First-principles data

Sr3ScCrO6 [R-3c] was studied in rSCAN (remark: not the ground state), where its largest spin moment on one atom equals 2.770 μB. Within HSE06, HfScNbB₆ [P6̄m2, hexagonal] is found to have a density of states within about 0.4 eV of the Fermi level of 0.088 states/eV per atom and an energy of mixing from Sc2NbB6 and Hf2NbB6 in the P6/mmm structure of -31.58 meV/atom. A neutral missing sulfur atom (v_S) (site 4 of 4) in HgZn₃S₄ [Pm, monoclinic] (32 atoms per supercell, pure elements as reference) was studied in PBEsol, where its formation energy equals 1.41 eV. A sheet of Hf3Zr2S2Se8 [Cm] (1 layer) was studied in r2SCAN+D3(BJ), where its mean distance to the nearest neighbour equals 2.622 Å, its height between the outermost atoms equals 3.308 Å, its lattice constant a equals 3.753 Å and its lattice constant b equals 32.42 Å. the CeGa₂(112̄0) surface [P6/mmm, hexagonal] (4.2 Å thick film) was studied in HSE06, where its density of states within about 0.2 eV of the Fermi level equals 0.660 states/eV per atom, its spin polarisation near the Fermi level equals 12.41 % and its largest spin moment on one atom equals 1.137 μB. Within r2SCAN+SOC, the LaPtPdIn(112̄0) surface [P6̄m2, hexagonal] (6.9 Å thick film) (remark: doubtful: it includes the strain energy of another functional's geometry) is found to have a surface energy of 1.12 J/m². Within PBEsol+D4, UBiTe [P4/nmm, tetragonal] is found to have a magnetic moment of 0.89 μB per atom. In the lab, it shows a saturation moment per atom of 0.7333 μB (single crystal, along c, 2 K, VSM magnetisation against field). Within r2SCAN+SOC, a neutral iridium antisite on the niobium site (Ir_Nb) in NbIr₂Rh [P4/mmm, tetragonal] (32 atoms per supercell, pure elements as reference) is found to have a formation energy of 3.41 eV.